- tetragonal intermetallic SmPd₂Ga₂ in No. 139: r2SCAN λep 0.58, share of the total EPC constant due to the three lowest-frequency phonon branches 46 %, superconducting critical temperature Tc in the absence of 4f moments 1.3 K, SC transition temperature including gap anisotropy in the absence of 4f moments 1.4 K, McMillan estimate of Tc with the 4f electrons treated as non-magnetic 1.6 K, Allen-Dynes superconducting critical temperature in the absence of 4f moments 1.6 K
- rhombohedral hafnium zirconium nitride (Hf₂ZrN₂) in No. 166: r2SCAN λep 0.34, share of the total EPC constant due to the three lowest-frequency phonon branches 24 %, Tc 0.12 K, anisotropic superconducting transition temperature 0.11 K, Tc^McMillan 0.14 K, Tc^AD 0.14 K
- cubic calcium platinum silicide (CaPtSi) in No. 198: r2SCAN λep 0.20, share of the total EPC constant due to the three lowest-frequency phonon branches 20 %, Tc 0.00 K, anisotropic superconducting transition temperature 0.00 K, electronic heat capacity coefficient renormalised by electron-phonon coupling 1.5 mJ/(K² mol of formula units), density of states at the Fermi level for both spins 0.18 per eV per atom
- rhombohedral intermetallic Sc₂VCo₃ in No. 166: r2SCAN λep 0.30, share of the total EPC constant due to the three lowest-frequency phonon branches 20 %, Tc 0.00 K, anisotropic superconducting transition temperature 0.00 K, electronic heat capacity coefficient renormalised by electron-phonon coupling 13 mJ/(K² mol of formula units), density of states at the Fermi level for both spins 0.68 per eV per atom
- SrPt5 in P6/mmm: PBEsol with spin–orbit coupling λep 0.30, share of the total EPC constant due to the three lowest-frequency phonon branches 36 %, Tc 0.00 K, anisotropic superconducting transition temperature 0.00 K, electronic heat capacity coefficient renormalised by electron-phonon coupling 9.2 mJ/(K² mol of formula units), density of states at the Fermi level for both spins 0.50 per eV per atom
- NiAs-type nickel polonide: r2SCAN λep 0.44, share of the total EPC constant due to the three lowest-frequency phonon branches 32 %, Tc 0.40 K, anisotropic superconducting transition temperature 0.45 K, Tc^McMillan 0.46 K, Tc^AD 0.47 K
- Cr2TiTe4 in C2/m: PBEsol spin-resolved e-ph coupling parameter λ (minority spin) 0.68, spin-resolved λtr for the minority channel 0.65
- hexagonal intermetallic BaPd₅ in No. 191: r2SCAN λep 0.38, share of the total EPC constant due to the three lowest-frequency phonon branches 36 %, Tc 0.12 K, anisotropic superconducting transition temperature 0.24 K, Tc^McMillan 0.15 K, Tc^AD 0.15 K
- rhombohedral intermetallic Sr₃Ca₂Al₉ in No. 166: r2SCAN λep 0.31, share of the total EPC constant due to the three lowest-frequency phonon branches 6 %, Tc 0.00 K, anisotropic superconducting transition temperature 0.00 K, electronic heat capacity coefficient renormalised by electron-phonon coupling 16 mJ/(K² mol of formula units), density of states at the Fermi level for both spins 0.36 per eV per atom
- tetragonal titanium palladium germanide (TiPd₅Ge) in No. 123: r2SCAN λep 0.13, share of the total EPC constant due to the three lowest-frequency phonon branches 22 %, Tc 0.00 K, anisotropic superconducting transition temperature 0.00 K, electronic heat capacity coefficient renormalised by electron-phonon coupling 5.8 mJ/(K² mol of formula units), density of states at the Fermi level for both spins 0.31 per eV per atom
- tetragonal calcium iridium germanide (CaIr₂Ge₂) in No. 139: r2SCAN λep 0.24, share of the total EPC constant due to the three lowest-frequency phonon branches 38 %, Tc 0.00 K, anisotropic superconducting transition temperature 0.00 K, electronic heat capacity coefficient renormalised by electron-phonon coupling 3.7 mJ/(K² mol of formula units), density of states at the Fermi level for both spins 0.25 per eV per atom
- tetragonal lanthanum gold antimonide (LaAuSb₂) in No. 129: PBEsol with spin–orbit coupling λep 0.48, share of the total EPC constant due to the three lowest-frequency phonon branches 19 %, Tc 0.55 K, anisotropic superconducting transition temperature 0.78 K, Tc^McMillan 0.66 K, Tc^AD 0.67 K [experiment: superconducting temperature 0.64 K (in the charge-density-wave state, by resistivity, specific heat and susceptibility)]